As measured, PbTe (Fm-3m) has a transverse speed of sound of 1559 m/s, or 1.559 km/s. As measured, PbTe (cubic, Fm-3m) has a Poisson's ratio of 0.27 (293 K, polycrystal average from single-crystal data). As measured, PbTe (rock salt, Fm-3m) has a Debye temperature of 176.7 K (0 K, from elastic constants, ultrasonic wave velocity). As measured, PbTe (rock-salt, Fm-3m) has a longitudinal speed of sound of 2910 m/s (ultrasonic). When PbTe [P63/mmc] is calculated with PET-MAD-S 1.6 (machine-learned potential), the elastic constant C44 is 33.24 GPa, the Poisson's ratio (Hill average) is 0.281, the longitudinal speed of sound in a polycrystal is 2.888 km/s, the transverse speed of sound in a polycrystal is 1.594 km/s and the elastic Debye temperature is 161.0 K.

When AlCd3ScO6 [#160] is calculated with PBEsol, the hole mass (harmonic mean over directions) is 3.356 m_e.

When Zn2Hg4S3Te3 [#156] is calculated with PET-OMat-S+D3(BJ) (machine-learned potential), the formation energy is -0.26 eV/atom.

When C10H10Cl4N2Pt (C2/m) at ambient pressure is measured, the volume is 11.74 Å³/atom (173 K, diffraction). When C10H10Cl4N2Pt [#12] (at 1 GPa) is calculated with rVV10, the volume is 11.1 Å³/atom.

When CaBa4Te5 [#166] (under biaxial strain of +3% in the (0001) plane, other dimensions fixed) is calculated with HSE06, the theoretical band gap is 2.30 eV.

When VLiSe2 [#160] (under biaxial strain of -0.75% in the (0001) plane) is calculated with PBEsol, the mean electron effective mass is 0.85 m_e.

When RuK2F6 [#164] is calculated with rSCAN, the density of states within about 0.2 eV of the Fermi level is 0.585 states/eV per atom, the spin polarisation near the Fermi level is -100 % and the largest spin moment on one atom is 1.176 μB.

When Ni5PdCo6 [#71] is calculated with MACE-MPA-0 (machine-learned potential), the volume is 11.4 Å³/atom.

We ran LAK on Ge5Se3Te2 [#12] (at 1.5 GPa) and found that its theoretical band gap is 0.00 eV.

When fergusonite NbLuO4 [#15] (under biaxial strain of +3% in the (001) plane) is calculated with PBEsol, the theoretical band gap is 3.80 eV.

We ran r²SCAN on Ti5Co4Nb [#123] (at 9 GPa) and found that its change in volume is -5.112 %.

When V4W [R-3m] is calculated with RPA@r2SCAN, the formation energy is -0.04 eV/atom.

We ran PET-OMat-S (machine-learned potential) on Zr2PtNi [P21/m] (remark: without LO-TO splitting) and found that its highest zone-center phonon frequency is 200 cm-1.

We ran HSE06 on MgC2 [#136] (under biaxial strain of +1.5% in the (110) plane, other dimensions fixed) and found that its mean distance to the nearest neighbour is 1.555 Å, its shortest distance from C to its first shell of neighbours is 1.245 Å and its longest distance from C to its first shell of neighbours is 1.248 Å.

We ran PBEsol on BiZnCaSb [#139] (at the lattice parameters of SrZnBiSb) and found that its bulk modulus is 30 GPa.

When Hg3Ru2Y [#191] (at the lattice parameters of YRu2Zn3) is calculated with HSE06, the elastic constant C13 is 238.4 GPa, the elastic constant C33 is 557.6 GPa, the elastic constant C44 is 113.7 GPa, the largest spin moment on one atom is 0.921 μB, the Poisson's ratio (Hill average) is 0.379 and the longitudinal speed of sound in a polycrystal is 5.324 km/s.

We ran BEEF-vdW on BiSnAu2 [#187] (50% unlike-species pairs, P-6m2 ordering) and found that its volume is 26.2 Å³/atom.

When Ni10Pd4CoFe [#12] is calculated with PET-OMat-S (machine-learned potential), the volume is 12.2 Å³/atom.

When W3TaSe6Te2 [#187] is calculated with HSE06+D3(BJ) (remark: doubtful: it includes the strain energy of another functional's geometry), the formation energy is -0.51 eV/atom.

When Ga4AlSb2As3 [Imm2] is calculated with PBEsol, the shear modulus (Hill average) is 36.24 GPa, the Young's modulus (Hill average) is 90.87 GPa, the Poisson's ratio (Hill average) is 0.254, the Vickers hardness (empirical estimate) is 5.473 GPa and the longitudinal speed of sound in a polycrystal is 4.628 km/s.

When CsTlIn2Cl4 [P2/m] (on the lattice of RbTlIn2Cl4) is calculated with PBEsol (remark: doubtful), the mean electron effective mass is 0.40 m_e.

When GaSiGe2C3N [Pm] is calculated with HISS+SOC, the mean electron effective mass is 0.36 m_e.

When Ga2PdF8 [#12] is calculated with HSE12s (remark: doubtful: a missing or small moment may come from starting with too little spin, or none), the theoretical band gap is 3.54 eV.

We ran HSE06 on Sc2CdCs4Cl12 [#166] (shear strain of +1.12% between the [11-20] and [1-100] directions) and found that its mean distance to the nearest neighbour is 2.744 Å, its shortest distance from Cs to its first shell of neighbours is 3.552 Å and its longest distance from Cs to its first shell of neighbours is 3.977 Å.